LiCu2BiS4 (space group I-42m), -1.5% biaxial strain in the (001) plane | DFT-HSE06 | lowest zone-centre optic mode frequency (negative when imaginary): 68.48 1/cm
Mo1 Ni6 Zn1 (space group P4/mmm) | AM05 (remark: doubtful: it includes the strain energy of another functional's geometry) | formation energy per atom: -0.2 eV per atom
thortveitite-type In$_2$Si$_2$O$_7$ | DFT-PBEsol | volume: 12 Å^3/atom [measured: volume = 11.89 Å³/atom (300 K, diffraction)]
CaAg4P2 (space group Cmmm), at 5 GPa | DFT-r2SCAN | DOS within ~0.2 eV of E$_F$: 0.231 states/eV per atom
Ca2 Rh3 Zn1 (space group R-3m) | DFT-PBEsol | second-order elastic constant C$_{33}$: 196.7 GPa | second-order elastic constant C$_{44}$: 38.52 GPa | polarization-averaged intraband plasma energy: 3.262 eV | bare in-plane plasma frequency ω$_p$,ab: 3.688 eV | Drude plasma frequency for light polarized along c: 2.172 eV | directionally averaged resistivity–mean free path product: 17.62 10⁻¹⁶ Ω m²
Si4As7N (space group R3) | DFT-r2SCAN | DOS within ~0.4 eV of E$_F$: 0.163 states/eV per atom | mixing energy relative to SiN$_2$ and SiAs$_2$ in the Pa-3 structure: 186.1 meV per atom
Ge2 Si4 Ti3 (space group C222) | DFT-r2SCAN | DOS within ~0.2 eV of E$_F$: 0.397 states/eV per atom
Ga1 Nb1 (space group Cmmm) | DFT-r2SCAN | formation energy per atom: -0.3 eV per atom
GeS2 (space group P63/mmc) | r2SCAN+D3(BJ) | DOS within ~0.2 eV of E$_F$: 0.380 states/eV per atom | energy relative to the I-42d phase: 512.8 meV per atom
PbO2 (space group C2/m) | DFT-r2SCAN | average distance between Pb and its 6 nearest neighbours: 2.185 Å
Cu2 In1 Rh1 (space group P4/mmm) | DFT-r2SCAN | lowest zone-centre optic mode frequency (negative when imaginary): 124.2 1/cm
orthorhombic PdSn | rMS-RPBEl | volume: 19 Å^3/atom [measured: volume = 18.74 Å³/atom (diffraction)]